Simulation summary

Q: What does DSH give for C6H8B2Te4 (P-1) (under 0.5 GPa pressure)?
A: The calculated band gap is 2.88 eV.

Task: estimate the PET-MAD-S 1.6+D3(BJ) (machine-learned potential) result for Zn2Ga2S2Se3 (P-3m1).
Answer: formation energy -0.76 eV/atom

Task: estimate the MACE-MPA-0+D3(BJ) (machine-learned potential) result for Ga3 Sb1 Se2 Te4 (Pm) (remark: doubtful: it relaxed to a cell whose proportions differ from the given one's by over 8%).
Answer: formation energy -0.27 eV/atom

Q: What does r2SCAN give for TaP (Cmcm)?
A: The formation energy is -0.63 eV/atom.

Task: estimate the MACE-MPA-0 (machine-learned potential) result for C1 Ge1 Si12 (R3m) ((0001) biaxial strain, ε = +1%).
Answer: energy relative to the unstrained cell 2.244 meV/atom and mean in-plane stress, positive in tension 1.847 GPa

Task: estimate the HSE06 result for Ir2 Mg1 Sn2 (P-3m1).
Answer: density of states within about 0.2 eV of the Fermi level 0.317 states/eV per atom, shear modulus (Hill average) 60.42 GPa, Young's modulus (Hill average) 159.0 GPa, elastic constant C11 204.6 GPa, elastic constant C12 97.77 GPa and elastic constant C13 100.7 GPa

Task: estimate the HSE06 result for MgZnS2 (Pmc21).
Answer: calculated band gap 3.87 eV

Q: What does PBEsol give for Ti3VRu4 (P4/mmm) (on the lattice of Ti3VFe4)?
A: The density of states within about 0.2 eV of the Fermi level is 0.492 states/eV per atom.

As measured, unstrained AuSn (P63/mmc) has a volume of 22.35 Å³/atom (diffraction).
Task: estimate the PBEsol result for yuanjiangite (AuSn) (uniaxial strain ε = -1.5% along [0001]).
Answer: volume 22.4 Å³/atom

Q: What does r2SCAN+D3(BJ) give for C8H8OSe2 (P-1) (at 1 GPa)?
A: The hole mass (harmonic mean over directions) is 2.122 m_e.

Q: What does LDA (VWN) give for Mg1 N2 Sn1 (R-3m)?
A: The mean electron effective mass is 0.18 m_e.

Task: estimate the HSE06 result for Mg3 Se5 Te1 Zn3 (P3m1) (remark: doubtful: it includes the strain energy of another functional's geometry).
Answer: formation energy -1.08 eV/atom

Task: estimate the PBEsol result for low-temperature monoclinic BaBiO3 (P21/c) (+2.4% [010]/[100] shear strain).
Answer: energy relative to the unstrained cell 1.604 meV/atom and shear stress 1.303 GPa

Task: estimate the r2SCAN result for Cu2AlGaSe4 (I-4).
Answer: volume 21.7 Å³/atom

Task: estimate the LDA result for β-WB (Cmcm) (-1.6% uniaxial strain along [010]).
Answer: density of states within about 0.2 eV of the Fermi level 0.392 states/eV per atom and mean Fermi velocity 6.594 10⁵ m/s

Task: estimate the WC result for Mg2CdHgTe4 (I-4) (+1.5% biaxial strain in the (001) plane).
Answer: hole mass (harmonic mean over directions) 0.257 m_e